Calculated properties

Formula; Space group; System; Method; Remark; Result; measured
Ca2ZnAs2; I4/mmm; -; DFT-PBEsol; doubtful: the cell is unstable against strain in DFT; "stiffness matrix element C11 82.71 GPa; stiffness matrix element C12 29.02 GPa; stiffness matrix element C13 6.99 GPa; stiffness matrix element C33 97.78 GPa; stiffness matrix element C44 -6.54 GPa"; -
Mg2Ni3N; R-3m, #166; -; DFT-r2SCAN; -; "ρ0λ within the basal plane 14.64 10⁻¹⁶ Ω m²; ρ0λ along c 8.252 10⁻¹⁶ Ω m²; Poisson's ratio (Hill) 0.333; polycrystalline P-wave velocity 6.092 km s⁻¹; polycrystalline transverse sound velocity 3.047 km s⁻¹; θD^el 451.2 K"; -
LiAg2Si; Fm-3m; -; PET-OMAD-S (machine-learned potential); -; average volume per atom 14.7 Å³/atom; -
fluorite-type AuGa2; -; under uniaxial strain of +1.5% in the [001] direction; PBE+D4; -; average volume per atom 19.0 Å³/atom; unstrained AuGa2 (Fm-3m): volume = 18.57 Å³/atom (diffraction)
NaSbF6; Fm-3m, #225; at 3 gigapascals; PBE0@PBE; -; calculated VBM–CBM gap 8.65 eV; -
rock-salt HfC; -; under biaxial strain of +1% in the (110) plane, other dimensions fixed; DFT-PBEsol; -; "total EPC strength λ 0.185; electronic mean free path at room temperature 22.31 nm"; -
CsCl-type TiRu; -; -; LAK; -; average volume per atom 15.0 Å³/atom; volume = 14.47 Å³/atom (diffraction)
ordered Mg0.5Zn0.5O; P4/mmm, #123; -1.2% (001) biaxial strain; rigid-ion Morse (force field); -; "energy relative to the unstrained structure 2.968 meV atom⁻¹; avg. in-plane stress (+ = tension) -4.404 GPa"; -
NiAs-type SnCu; -; at 2 gigapascals; DFT-PBEsol; -; electron-phonon resistivity at 300 K 5.2 μΩ-cm; -
rock-salt LiCl; Fm-3m, #225; -; HSE06@PBE; -; calculated VBM–CBM gap 7.87 eV; band gap = 9.4 eV (NaCl structure)
ZrWTi2Si4; I-4m2, #119; -; DFT-PBEsol; -; lowest Γ-point phonon frequency excluding acoustic modes (imaginary reported as negative) 54.59 1/cm; -
wurtzite AlP; P63mc; -; DFT-PBEsol; without LO-TO splitting; top zone-centre optical mode 435 1/cm; -
ordered Zr0.5Ti0.5N; R-3m, #166; -; DFT-PBEsol; without LO-TO splitting; top zone-centre optical mode 552 1/cm; -
Ga2PN; P3m1, #156; -; PET-OMAD-S (machine-learned potential); -; "stiffness matrix element C44 48.15 GPa; Poisson's ratio (Hill) 0.281; empirical Vickers hardness estimate 8.422 GPa; polycrystalline P-wave velocity 6.082 km s⁻¹; polycrystalline transverse sound velocity 3.359 km s⁻¹; θD^el 447.0 K"; -
NiAgAl; I4mm, #107; -; BLYP; -; "average DOS within approximately ±0.2 eV of the Fermi level 0.402 states/eV per atom; average electron speed at the Fermi level 7.233 10⁵ m/s"; -
tetragonal CsO2; I4/mmm; +2% biaxial strain in the (110) plane; DFT-PBEsol; -; "average DOS within approximately ±0.2 eV of the Fermi level 2.154 states/eV per atom; average electron speed at the Fermi level 0.929 10⁵ m/s; Drude ħω_p (rms average over x, y and z) 1.809 eV; ⟨ρλ⟩ (orientational average) 14.27 10⁻¹⁶ Ω m²; energy relative to the unstrained structure 3.438 meV atom⁻¹; avg. in-plane stress (+ = tension) 0.996 GPa"; -
3C-SiC; F-43m; +3% biaxial strain in the (110) plane; DFT-PBEsol; -; me* 0.29 m₀; unstrained SiC (zincblende, F-43m): electron mass = 0.31 m_e
ordered W0.875Mo0.125; P-4m2, #115; -; DFT-PBE; -; ΔHf 0.09 eV atom⁻¹; -
PdPtSn2; P-3m1; -; DFT-r2SCAN; -; lowest Γ-point phonon frequency excluding acoustic modes (imaginary reported as negative) 89.98 1/cm; -
zinc-blende Si0.5Ge0.5; -; -2.4% (001) biaxial strain; B3LYP; -; calculated VBM–CBM gap 1.51 eV; Si0.5Ge0.5 (alloy, amorphous): optical gap = 1.43 eV (film, hydrogenated a-Si,Ge:H, about 50 at.% Ge, magnetron sputtered, Tauc plot)
wurtzite ZnO; P63mc, #186; +1% (0001) biaxial strain; Tersoff (force field); -; average volume per atom 11.9 Å³/atom; unstrained ZnO (P63mc): volume = 11.80 Å³/atom (diffraction)
calcite-type MgCO3; -; at 9 gigapascals; DFT-PBEsol; -; "lowest Γ-point phonon frequency excluding acoustic modes (imaginary reported as negative) 222.8 1/cm; directionally averaged lattice thermal conductivity κL at room temperature 22.46 W/(m·K); lattice thermal conductivity perpendicular to the c axis at room temperature 22.36 W/(m·K); κL,c(300 K) 22.66 W/(m·K); average κL at room temperature (isotopically pure) 22.87 W/(m·K)"; MgCO3 (magnesite, R-3c) at ambient pressure: thermal conductivity = 5.83 W/(m K) (polycrystal, 298 K), thermal conductivity = 5.83 W/(m K) (polycrystal, 298 K, average over crystal orientations)
HgZnS2; R3m; -; HSE06@PBE; -; calculated VBM–CBM gap 1.41 eV; -
Ag3Sb; P-3m1; -; DFT-PBEsol; doubtful; phonon resistivity ρph perpendicular to c at room temperature 8.744 μΩ-cm; Ag3Sb (phase not stated): resistivity = 108 μΩ cm
cubic CdTe; F-43m, #216; -; bond-order (force field); -; average volume per atom 34.1 Å³/atom; volume = 34.01 Å³/atom (diffraction)
pyrite-type FeTe2; -; -; PET-OMAD-S (machine-learned potential); -; "polycrystalline P-wave velocity 4.967 km s⁻¹; polycrystalline transverse sound velocity 3.005 km s⁻¹; θD^el 364.8 K"; -
In2AlP2As; P3m1, #156; -; DFT-PBEsol; -; ΔHf -0.29 eV atom⁻¹; -
ordered NaI0.75Cl0.25; Pm-3m, #221; -; DFT-PBEsol; -; "crystal density 3.438 g cm⁻³; average nearest-neighbor distance ⟨dNN⟩ 3.131 Å; a-axis length 6.261 Å; average distance d_avg from Cl to the 6 nearest atoms 3.131 Å; average distance d_avg from I to the 6 nearest atoms 3.131 Å"; -
LiCu2Al; Fm-3m; on the lattice of LiAg2Al; PET-OMAD-S (machine-learned potential); -; "arithmetic mean of the Voigt and Reuss shear moduli 22.31 GPa; Young's modulus (Voigt–Reuss–Hill average) 54.86 GPa; stiffness matrix element C11 44.63 GPa; stiffness matrix element C12 28.37 GPa; stiffness matrix element C44 42.60 GPa; Poisson's ratio (Hill) 0.229"; -
NaLi3O2; Pn-3m; -; DFT-PBEsol; -; calculated VBM–CBM gap 3.81 eV; -
WTaNb2C4; P4/mmm, #123; -; DFT-r2SCAN; -; calculated VBM–CBM gap 0.00 eV; -
cubic LuH2; -; at 2 gigapascals; DFT-PBEsol; -; electron-phonon resistivity at 300 K 11.4 μΩ-cm; LuH2 (cubic fluorite, Fm-3m) at ambient pressure: resistivity = 9.3 μΩ cm (295 K, four-probe resistivity)